Calculated properties

Compound, Symmetry, Case, Method, Cell volume per atom [Å3/atom], observed
ordered Cd0.5Zn0.5Se0.5Te0.5, #160, -, PET-OMAD-S (machine-learned potential), 28.1, -
HgTe, F-43m, -, PBEsol, 34.6, volume = 33.85 Å³/atom (diffraction)
SrHgO2, R-3m, +1.5% biaxial strain in the (0001) plane, r2SCAN, 20.9, unstrained SrHgO2 (P3221): volume = 20.14 Å³/atom (diffraction)
CNTaTi, #156, -, PBEsol, 10.2, -
Ti, Fm-3m, -, MEAM (force field), 17.7, Ti (P63/mmc): volume = 17.66 Å³/atom (diffraction)
Pt, Fm-3m, -, r2SCAN, 15.3, volume = 15.09 Å³/atom (diffraction)
AgMo3, #223, -, LDA, 15.1, -
calcium difluoride (CaF2), #225, external pressure of 4 GPa, LAK, 12.9, CaF2 (Fm-3m) at ambient pressure: volume = 13.59 Å³/atom (diffraction)